* Ca2AuPd [#123]: LAK volume 24.1 Å³/atom
* trigonal K2SiH6: PET-OMat-S+D3(BJ) (machine-learned potential) volume 11.7 Å³/atom
* ordered ZnS0.25Se0.75 [#8]: MACE-MPA-0 (machine-learned potential) volume 22.8 Å³/atom
* Mg2Cd3ZnSe6 [C222]: PET-OMAD-S (machine-learned potential) volume 26.5 Å³/atom
* Zr3Te4Se2 [#8]: r2SCAN+rVV10 volume 29.4 Å³/atom
* KLaSn2O6 [Imm2]: r2SCAN+D3(BJ) volume 13.2 Å³/atom
* MgZnO2 [P4/nmm], +1.5% uniaxial strain along [100]: rMS-RPBEl volume 10.0 Å³/atom
* LiRu2B2 [#127]: MACE-MPA-0 (machine-learned potential) volume 9.4 Å³/atom
* B2NP [#115], biaxial ε_∥ = -2%, (001) plane: DFT (PBEsol) volume 8.3 Å³/atom
* Heusler MnIr2Al: vdW-DF2 volume 14.8 Å³/atom
* SrLa2AlC [#123]: r2SCAN+D4 volume 28.7 Å³/atom
* rhombohedral GeTe: TPSS volume 26.5 Å³/atom; vs measured: GeTe (Fm-3m): volume = 27.27 Å³/atom (diffraction)
* 1T-PtSe2, under uniaxial strain of +0.5% in the [11-20] direction: rVV10 volume 21.8 Å³/atom; vs measured: unstrained PtSe2 (P-3m1): volume = 20.18 Å³/atom (diffraction)
* Zr2TiSnS6Se2 [#8]: BEEF-vdW volume 25.2 Å³/atom
* Si5C3 [Amm2], at 4 GPa: TM volume 11.7 Å³/atom
* Zn2P [#12]: PET-MAD-S 1.6 (machine-learned potential) volume 15.9 Å³/atom